Calculations on Pb substituting for Ir in Cs2KIrF6 in Fm-3m (1 in 4) with r2SCAN+rVV10 yield a calculated widest gap near the Fermi level of 2.665 eV and a calculated gap between filled and empty levels of 0.000 eV.
With hybrid DFT (HSE06), we obtain for F substituting for O in BaB2PbO6 in R-3 (1 in 24) a calculated widest gap near the Fermi level of 2.249 eV, a calculated gap between filled and empty levels of 1.152 eV, a net spin moment of the cell of 1 μB and a largest spin moment on one atom of 0.190 μB.
With vdW-DF2, we obtain for Zn-site Al (site 3 of 3) in monoclinic ordered Mg<sub>0.375</sub>Cd<sub>0.25</sub>Zn<sub>0.375</sub>O in Pm, monoclinic (1 in 6) a calculated widest gap near the Fermi level of 0.888 eV and a calculated gap between filled and empty levels of 0.000 eV.
With HSE12, we obtain for a neutral O interstitial in monoclinic ordered MgBr<sub>0.5</sub>I<sub>1.5</sub> in Pm, monoclinic (24-atom cell) a calculated widest gap near the Fermi level of 3.354 eV and a calculated gap between filled and empty levels of 3.354 eV.
With hybrid DFT (HSE06), we obtain for a neutral Ga vacancy (site 2 of 3) in Ga3Al2N2P3 in Cm (30-atom cell) (remark: doubtful: the moment doesn't fit the electron count, so bands are partly filled on this k-mesh) a calculated widest gap near the Fermi level of 1.082 eV, a calculated gap between filled and empty levels of 0.000 eV, a net spin moment of the cell of 0.750 μB and a largest spin moment on one atom of 0.492 μB.
With HISS, we obtain for Se-site Te (next to 1 Y) in monoclinic Ba<sub>2</sub>YInSe<sub>5</sub> in P2<sub>1</sub>, monoclinic (1 in 20) a calculated widest gap near the Fermi level of 2.203 eV and a calculated gap between filled and empty levels of 2.203 eV. In the lab, undoped Ba2YInSe5 (Cmc21) shows a band gap of 2.31 eV (powder, diffuse reflectance).
With OFR2, we obtain for tetragonal PtS (platinous sulfide) in P4<sub>2</sub>/m, tetragonal a calculated widest gap near the Fermi level of 0.267 eV and a calculated gap between filled and empty levels of 0.267 eV. In the lab, PtS (tetragonal, B17, P42/mmc) shows an optical gap of 0.8 eV (polycrystal).
Calculations on triclinic NaLaS<sub>2</sub>O<sub>8</sub> in P-1, triclinic with DFT (r2SCAN) yield a calculated widest gap near the Fermi level of 5.139 eV and a calculated gap between filled and empty levels of 5.139 eV.
With r2SCAN0, we obtain for C substituting for Si in hexagonal WSi2 in P6222 (1 in 18) a calculated widest gap near the Fermi level of 0.910 eV and a calculated gap between filled and empty levels of 0.910 eV. In the lab, WSi2 (hexagonal, P6222) shows a band gap of 0.4 eV (film, resistivity vs temperature).
Calculations on Br-site Cl (15-fold site) in hexagonal Sr<sub>7</sub>H<sub>12</sub>Br<sub>2</sub> in P-6, hexagonal (1 in 6) with CAM-B3LYP yield a calculated widest gap near the Fermi level of 8.153 eV and a calculated gap between filled and empty levels of 8.153 eV.
Calculations on monoclinic GeSi<sub>5</sub> in P2/c, monoclinic with LAK yield a calculated widest gap near the Fermi level of 1.086 eV and a calculated gap between filled and empty levels of 1.086 eV.
Calculations on Sc-site Ti in monoclinic ScVO<sub>4</sub> (scandium orthovanadate) in C2/c, monoclinic (1 in 4) with DD-RSH-CAM (remark: doubtful) yield a calculated widest gap near the Fermi level of 3.807 eV. As measured, undoped ScVO4 (I41/amd) has an optical gap of 3.49 eV (77 K, lowest band of the luminescence excitation spectrum).